Computed values

When BaO (space group P42/mnm) is calculated with r2SCAN meta-GGA, the atomic volume is 27.1 Å³ per atom.
We ran r2SCAN+rVV10 on triclinic AgBiCu (space group No. 1) and found that its atomic volume is 21.2 Å³ per atom.
We ran vdW-DF3-opt2 on Ge2Sb2Te2Se3 (space group P-3m1) and found that its atomic volume is 26.9 Å³ per atom.
When trigonal Ge3In2N4 (space group No. 164) is calculated with r2SCAN meta-GGA, the atomic volume is 15.3 Å³ per atom.
We ran r2SCAN meta-GGA on hexagonal B4TiV (space group No. 191) and found that its atomic volume is 8.1 Å³ per atom.
When monoclinic CaO5Ru2 (space group No. 14) is calculated with r2SCAN meta-GGA, the atomic volume is 10.9 Å³ per atom.
When orthorhombic C2N4Zr (space group No. 60) is calculated with r2SCAN+rVV10, the atomic volume is 14.8 Å³ per atom.
We ran r2SCAN meta-GGA on rhombohedral AlCo3FeGaScTi (space group No. 160) and found that its atomic volume is 13.0 Å³ per atom.
We ran r2SCAN meta-GGA on RuOs2O6 (space group Pnnm) and found that its atomic volume is 10.6 Å³ per atom.
When TaSi2 (space group Fddd) (no spin) is calculated with r2SCAN meta-GGA, the atomic volume is 14.6 Å³ per atom. In the lab, TaSi2 (P6422) shows a volume of 14.47 Å³/atom (diffraction).
When MnRhO2(SeO3) (space group P21/c) is calculated with HSE06+D3, the atomic volume is 11.1 Å³ per atom.
We ran r2SCAN meta-GGA on tetragonal Na8O6Ti (space group No. 82) and found that its atomic volume is 14.0 Å³ per atom.
When tetragonal Co8Sn (space group No. 139) is calculated with r2SCAN meta-GGA, the atomic volume is 11.8 Å³ per atom.
When monoclinic Ir2MoO7 (space group No. 14) is calculated with r2SCAN+rVV10, the atomic volume is 11.1 Å³ per atom.
We ran r2SCAN meta-GGA on tetragonal Co2Rh5Zr (space group No. 123) and found that its atomic volume is 14.0 Å³ per atom.
When tetragonal Ge2Ru3 (space group No. 139) is calculated with r2SCAN meta-GGA, the atomic volume is 13.6 Å³ per atom.